formula & space group & system & functional & result & experimental value \\
\hline
AgPb & Pm-3m, #221 & - & GGA-PBE & calculated density 10.70 g/cc; mean nearest-neighbour distance 3.167 Å; lattice constant a 3.657 Å; mean distance d_avg of the 8 nearest atoms from the Ag site 3.167 Å & - \\
CuBiS2 & R3m, #160 & - & GGA-PBEsol & calculated density 6.196 g/cc; mean nearest-neighbour distance 2.387 Å; lattice constant a 3.828 Å; lattice constant c 21.33 Å; d_avg (S site to first-shell neighbours) 2.256 Å & CuBiS2 (emplectite, Pnma): density 6.38 g/cm³ (298 K) \\
LiNi2Sn & Fm-3m, #225 & -2% biaxial strain in the (110) plane & GGA-PBE & calculated density 7.618 g/cc; mean nearest-neighbour distance 2.542 Å; shortest bond length from Ni to its first coordination sphere 2.533 Å; longest Ni bond length in the first coordination shell 2.631 Å; strain along the (110) plane normal 1.666 % & - \\
In3Li5O4 & Pm, #6 & - & GGA-PBEsol & calculated density 4.282 g/cc; mean nearest-neighbour distance 1.910 Å; lattice constant a 5.053 Å; cell length b 6.134 Å; lattice constant c 6.040 Å; angle between the a and c axes of the conventional cell 113.4 deg & - \\
Cr6RuRhN2 & P4/mmm & - & GGA-PBE & calculated density 8.180 g/cc; mean nearest-neighbour distance 2.059 Å; lattice constant a 3.808 Å; lattice constant c 7.615 Å; mean distance d_avg of the 12 nearest atoms from the Rh site 2.706 Å & - \\
SnSi3O8 & Cmmm, #65 & - & GGA-PBEsol & calculated density 5.166 g/cc; mean nearest-neighbour distance 1.808 Å; lattice constant a 6.038 Å; cell length b 6.221 Å; lattice constant c 5.664 Å; mean distance d_avg of the 6 nearest atoms from the Sn site 2.006 Å & - \\
CsAsF6 & R-3 & - & GGA-PBE & calculated density 3.501 g/cc; mean nearest-neighbour distance 1.969 Å; lattice constant c 8.173 Å; mean distance d_avg of the 6 nearest atoms from the As site 1.789 Å & c = 8.05 Å (single crystal, single-crystal X-ray diffraction) \\
WCr3O12 & Pm & - & rVV10 & calculated density 4.531 g/cc; mean nearest-neighbour distance 1.689 Å; lattice constant a 4.113 Å; cell length b 3.524 Å; lattice constant c 13.45 Å; angle between the a and c axes of the conventional cell 90.25 deg & - \\
Bi2FeGaO6 & R3, #146 & - & GGA-PBEsol & calculated density 8.675 g/cc; mean nearest-neighbour distance 2.015 Å; lattice constant a 5.550 Å; lattice constant c 13.77 Å; mean distance d_avg of the 3 nearest atoms from the Bi site 2.309 Å & - \\
IrWO5 & Amm2, #38 & - & GGA-PBE & calculated density 8.091 g/cc; mean nearest-neighbour distance 1.906 Å; lattice constant a 3.794 Å; cell length b 3.958 Å; lattice constant c 12.46 Å; mean distance d_avg of the 6 nearest atoms from the Ir site 1.981 Å & - \\
K2PtCl6-type rubidium hexachlorotitanate(IV) & - & - & GGA-PBEsol & calculated density 2.963 g/cc; mean nearest-neighbour distance 2.595 Å; lattice constant a 9.889 Å; mean distance d_avg of the 6 nearest atoms from the Ti site 2.337 Å & density 2.92 g/cm³ (298 K), a = 9.94 Å (K2PtCl6 type (J1_1)) \\
Sn2TiGeS4Se4 & C2 & - & r²SCAN & calculated density 3.878 g/cc; mean nearest-neighbour distance 2.323 Å; lattice constant a 8.339 Å; cell length b 10.00 Å; lattice constant c 8.237 Å; angle between the a and c axes of the conventional cell 91.36 deg & - \\
BaSiSb2 & P3m1, #156 & - & GGA-PBEsol & calculated density 4.995 g/cc; mean nearest-neighbour distance 2.765 Å; lattice constant a 4.007 Å; lattice constant c 9.778 Å; mean distance d_avg of the 4 nearest atoms from the Ba site 3.434 Å & - \\
ZnTe (zinc telluride) & P6_3mc, #186 & - & GGA-PBE & calculated density 5.422 g/cc; mean nearest-neighbour distance 2.676 Å; lattice constant a 4.369 Å; lattice constant c 28.60 Å; mean distance d_avg of the 4 nearest atoms from the Te site 2.677 Å & ZnTe (sphalerite type, F-43m): density 5.641 g/cm³ (298 K, X-ray diffraction) \\
HfTiC2 & Pmmn, #59 & - & GGA-PBE & calculated density 9.059 g/cc; mean nearest-neighbour distance 2.217 Å; lattice constant a 3.186 Å; cell length b 4.526 Å; lattice constant c 6.364 Å; mean distance d_avg of the 9 nearest atoms from the C site 2.545 Å & - \\
MoSnS3Se & Pm & - & r2SCAN+rVV10 & calculated density 4.912 g/cc; mean nearest-neighbour distance 2.467 Å; lattice constant a 6.502 Å; cell length b 3.395 Å; lattice constant c 6.541 Å; angle between the a and c axes of the conventional cell 114.1 deg & - \\
zinc-blende InSb & F-43m & - & r²SCAN & calculated density 5.571 g/cc; mean nearest-neighbour distance 2.840 Å; lattice constant a 6.558 Å; closest interatomic contact involving indium 2.840 Å & density 5780 kg/m³ (zincblende, 298 K), a = 6.479 Å (zincblende) \\
Sn5Si3 & P-43m, #215 & - & GGA-PBEsol & calculated density 4.886 g/cc; mean nearest-neighbour distance 2.639 Å; lattice constant a 6.130 Å; mean distance d_avg of the 4 nearest atoms from the Si site 2.621 Å & - \\
L12 NbRh3 & - & - & GGA-PBEsol & calculated density 11.74 g/cc; mean nearest-neighbour distance 2.718 Å; lattice constant a 3.844 Å; mean distance d_avg of the 12 nearest atoms from the Nb site 2.718 Å & a = 3.865 Å (L1_2) \\
CdSnS2 & P4/nmm, #129 & at 2 GPa & r2SCAN+rVV10 & calculated density 5.461 g/cc; mean nearest-neighbour distance 2.663 Å; mean distance d_avg of the 4 nearest atoms from the Cd site 2.599 Å & - \\
ZrMoSi4 & Cmme & - & r²SCAN & calculated density 5.534 g/cc; mean nearest-neighbour distance 2.593 Å; lattice constant a 4.643 Å; cell length b 8.156 Å; lattice constant c 9.494 Å; mean distance d_avg of the 10 nearest atoms from the Zr site 2.780 Å & - \\
WTeO6 & Fm-3m, #225 & - & GGA-PBEsol & calculated density 6.273 g/cc; mean nearest-neighbour distance 1.889 Å; lattice constant a 7.556 Å & - \\
LiCo2O3 & C2/c, #15 & - & GGA-PBEsol & calculated density 5.768 g/cc; mean nearest-neighbour distance 1.948 Å; lattice constant a 5.006 Å; cell length b 8.601 Å; lattice constant c 9.432 Å; angle between the a and c axes of the conventional cell 101.5 deg & - \\
FeCo3 & Pm-3m, #221 & - & GGA-PBE & calculated density 8.694 g/cc; mean nearest-neighbour distance 2.505 Å; lattice constant a 3.542 Å; closest interatomic contact involving cobalt 2.505 Å & - \\